crystal; space group; system; theory; result; measured
La2SrTe4; I-42d, #122; -; r2SCAN+rVV10; "mass per unit volume 6.29 g/cm³; energy above the convex hull of competing phases -1 meV/atom; cohesive energy (E_coh) 4.85 eV per atom"; -
Os5TaHf4; P4/mmm, #123; -; r2SCAN meta-GGA; B0 248 GPa; -
Nb2Sr2O7; P21, #4; -; r2SCAN meta-GGA; atomic volume 13.8 Å³/atom; Nb2Sr2O7 (Cmc21): volume 13.58 Å³/atom (diffraction)
AlCd2AgTe4; I-42m, #121; -; r2SCAN+rVV10; formation energy -0.46 eV per atom; -
As2Cl; C2/m, #12; (100) face; r2SCAN+rVV10; γ_surf 0.21 J/m²; -
FeBa3O5; Pnma, #62; -; r2SCAN+U; atomic volume 17.6 Å³/atom; -
Cr23C6-type Fe23B6; -; -; r2SCAN meta-GGA; formation energy -0.12 eV per atom; -
AlHo4S2; Cmcm, #63; (012) face; r2SCAN+rVV10; E_vac − EF 3.68 eV; -
TeF4; P212121; -; r2SCAN+rVV10; B0 20 GPa; -
Cu5Na2Si4O14; P-1, #2; -; r2SCAN+U; formation energy -2.07 eV per atom; -
Mo3CuY4Ra8O24; I4/mmm, #139; -; r2SCAN+U+rVV10; formation energy -2.94 eV per atom; -
Sn3CuHf5; P63/mcm, #193; (11-22) face; r2SCAN meta-GGA; E_vac − EF 3.97 eV; -
CuRhLa2; P21/m, #11; -; r2SCAN meta-GGA; B0 62 GPa; -
Hf2ReCo3; P63/mmc; -; r2SCAN meta-GGA; atomic volume 14.4 Å³/atom; -
CuTaO3; R-3c; -; the RPA on the volume (on r2SCAN's orbitals); RPA equilibrium volume 11.01 Å³/atom; -
FeRaO3; P4/mbm, #127; -; r2SCAN meta-GGA; "largest atom-resolved magnetic moment 2.96 μ_B; spontaneous magnetization 0.00 T; energetic preference for ferromagnetism over the lowest-lying alternative ordering -4 meV per magnetic atom"; -
AgZn2AlSe4; I-42m; -; r2SCAN meta-GGA; "mass per unit volume 5.10 g/cm³; energy above the convex hull of competing phases 10 meV/atom; cohesive energy (E_coh) 3.22 eV per atom"; -
WVO4; Pbcn, #60; -; r2SCAN meta-GGA; "mass per unit volume 7.87 g/cm³; energy above the convex hull of competing phases 37 meV/atom; cohesive energy (E_coh) 6.41 eV per atom; D(EF) 0.32 per eV per atom"; -
AuBaO2; C2/m, #12; -; HSE06 hybrid DFT; theoretical band gap 2.83 eV; -
α-Sb2Te3; -; -; r2SCAN+rVV10, quasi-harmonic to first order; "average linear CTE at room temperature (r2SCAN) 15.1 ppm/°C; average linear thermal expansion coefficient from 300 to 1000 K calculated with r2SCAN 15.1 ppm/°C; mode-averaged Grüneisen parameter at room temperature calculated with the r²SCAN functional 1.03; isochoric temperature derivative of pressure at room temperature from r2SCAN 1.27 MPa/K"; Grüneisen parameter 1.7 (polycrystal, 295 K, thermodynamic)
ZrNiAl-type RuHfP; -; -; r2SCAN meta-GGA; magnetization M 0.00 Bohr magnetons per atom; -
AuY3; Pnma, #62; (031) face; r2SCAN meta-GGA; E_vac − EF 3.41 eV; -
PtP2; C2/c, #15; -; HSE06, with r2SCAN's spin-orbit correction; theoretical bandgap of the PV cell absorber 0.58 eV; -
Ru2LaSi2; I4/mmm, #139; spin-restricted; r2SCAN meta-GGA; magnetization M 0.00 Bohr magnetons per atom; -